Compound; Space group; Case; Theory; Remark; Result; expt.
C₂₆H₁₆; No. 2; at a pressure of 1 GPa; r2SCAN+D3(BJ); -; "cell parameter along the b axis 6.940 Å; unit-cell edge length c 15.86 Å; mass density 1.569 g/cm³; mean nearest-neighbour (NN) spacing 1.158 Å; shortest C nearest-neighbour distance 1.082 Å; maximum first-shell C–neighbour separation r_max 1.454 Å"; C26H16 (P-1): a = 6.292, b = 7.673, c = 16.424 Å (single crystal, 123 K, single-crystal X-ray diffraction, on the paper's own axes)
C₂₄H₅₆BiI₉N₄; No. 2; -; HSE06; -; "cell parameter along the b axis 10.65 Å; mass density 2.231 g/cm³; mean nearest-neighbour (NN) spacing 1.272 Å; shortest C nearest-neighbour distance 1.089 Å; maximum first-shell C–neighbour separation r_max 1.098 Å"; a = 8.535, b = 10.204, c = 14.076 Å (290 K, X-ray diffraction, on the paper's own axes)
AgAuCl₄; No. 12; -; r2SCAN+D3(BJ); doubtful: two programs disagree under rev-vdW-DF2; cell parameter along the b axis 6.405 Å; -
C₆H₆N₂OS₂; No. 4; at a pressure of 1 GPa; r2SCAN+D3(BJ); doubtful: two programs disagree under rVV10; cell parameter along the b axis 4.545 Å; -
AgAu₃Pb; No. 15; -; PBEsol; doubtful; cell parameter along the b axis 15.20 Å; -
Pb4Sn3S6Se; Cm; -2% uniaxial strain along [010]; HSE06; -; "cell parameter along the b axis 4.104 Å; mass density 6.563 g/cm³; mean nearest-neighbour (NN) spacing 2.793 Å"; -
AgAu₄Ga; No. 65; -; r2SCAN; doubtful; cell parameter along the b axis 9.065 Å; -
H3Se2; P1; -; HSE06+D3; -; "cell parameter along the b axis 5.659 Å; unit-cell edge length c 7.888 Å; mass density 2.804 g/cm³; mean nearest-neighbour (NN) spacing 1.473 Å; shortest Se nearest-neighbour distance 1.467 Å; maximum first-shell Se–neighbour separation r_max 1.479 Å"; -